DFT results

AlLa2Si in Pmc2_1
functional: PBEsol
density of states within about 0.4 eV of the Fermi energy: 0.914 states/eV per atom

La6Rh11PtGa3As9 in C222
functional: HSE06
density of states within about 0.4 eV of the Fermi energy: 0.510 states/eV per atom

SnInYBr6(11-20) in P312, 7.4 Å thick film
functional: PBEsol
avg. NN distance r_NN: 2.729 angstrom
slab thickness between the outermost nuclei: 6.429 angstrom
shortest nearest-neighbor distance: 2.652 angstrom

GaInPSb in Cm, neutral Ga vacancy (next to 3 P and 1 Sb), 36-atom cell, chemical potentials of the pure elements
functional: r²SCAN+D4+SOC
remark: doubtful: it includes the strain energy of another functional's geometry
formation energy E_f: 3.30 eV

Al2GaN3(0 1 0) in Cc, 9.4 Å thick film
functional: HSE06
calculated smallest direct gap: 3.727 eV
lab value: Al2GaN3 (alloy, P63mc): band gap = 4.87 eV (film, optical transmittance and reflectance)

Ho2O3 in P-3m1
functional: r²SCAN
remark: not the ground state
V/N: 13.4 Å³ per atom
lab value: Ho2O3 (Ia-3): volume = 14.91 Å³/atom (diffraction)

Pt2Si in P31m
functional: LDA
density of states within about 0.4 eV of the Fermi energy: 0.219 states/eV per atom

NiIrScMg in F-43m
functional: r²SCAN
V/N: 15.2 Å³ per atom

AgYSe2(11-20) in P-3m1, 12.1 Å thick film
functional: optB88-vdW
conduction band minimum below the vacuum level: 3.92 eV

MgCa3N in Pm-3m, O atom occupying a N lattice site, site fraction 1/7
functional: HSE06
density of states within about 0.4 eV of the Fermi energy: 0.477 states/eV per atom

Ga5ZnSc in P4/mmm, neutral Ga self-interstitial, 28-atom cell, chemical potentials of the pure elements
functional: TM
remark: doubtful: it includes the strain energy of another functional's geometry
formation energy E_f: 0.24 eV

BaIn2Sb in P4mm, neutral Sb-on-In antisite, 32-atom cell
functional: HSE06
density of states within about 0.4 eV of the Fermi energy: 0.268 states/eV per atom

Ti in P6/mmm, Bi substituting for Ti (11-fold site), 1 in 36
functional: HSE06
density of states within about 0.4 eV of the Fermi energy: 0.671 states/eV per atom

HfPt8 in I4/mmm, neutral Pt vacancy (next to 1 Hf and 11 Pt), 27-atom cell
functional: r²SCAN
mean outward displacement of first-shell atoms from the defect site: -0.051 angstrom
maximum atomic displacement in the host lattice: 0.059 angstrom

Zn4Cd2Mg2AsTe7 in P1, closely spaced impurity pair
functional: MACE-MPA-0 (machine-learned potential)
energy of the pair relative to the two isolated defects: 0.289 eV

AgCo(10-10) in P-3m1, 7.0 Å thick film
functional: PBEsol
magnetic moment per atom: 0.86 μB per atom